Ag2WO4 (space group Pnn2) was studied in B3LYP, where its theoretical direct band gap equals 3.58 eV. Measurements on it find an optical gap of 3.22 eV (at an unstated temperature, on a commercial sample).
rock-salt BaSe (r2SCAN+rVV10 optimized structure) was studied in CAM-B3LYP, where its theoretical direct band gap equals 5.85 eV. In the lab, it shows a smallest direct gap of 3.66 eV (NaCl structure, 2 K, at X).
Within DFT-PBEsol, rhombohedral S is found to have a theoretical direct band gap of 2.10 eV.
KCu4AsS4 (space group P21) was studied in PBE+D3, where its theoretical direct band gap equals 1.11 eV.
tetragonal ZrO2 was studied in r2SCAN0, where its theoretical direct band gap equals 7.02 eV. Experimentally, ZrO2 (tetragonal, P42/nmc) has a smallest direct gap of 5.87 eV (film, nanostructure, 5 nm layers in Al2O3 nanolaminate, Al2O3 absorption subtracted, optical transmission and reflection).
SrMn2As2 (space group P-3m1) was studied in HSEsol, where its theoretical direct band gap equals 1.93 eV.
Within PBE0, Ba2ZrS4 (space group I4/mmm) is found to have a theoretical direct band gap of 2.22 eV.
tetragonal CsPb2Br5 (r2SCAN+rVV10 optimized structure) was studied in DD-r2SCANH with spin-orbit coupling, where its theoretical direct band gap equals 4.27 eV.